How well do first-principles methods describe BaAl2Si2O8 (P21/c)?

Density. Calculations give 3.33 g/cm³ with DFT (r2SCAN). Experiment gives 3.32 g/cm³ (paracelsian) and 3.34 g/cm³ (paracelsian, 298 K, X-ray diffraction).

Volume. Calculations give 14.4 Å³/atom with DFT (r2SCAN). Experiment gives 14.31 Å³/atom (diffraction) and 14.35 Å³/atom (diffraction).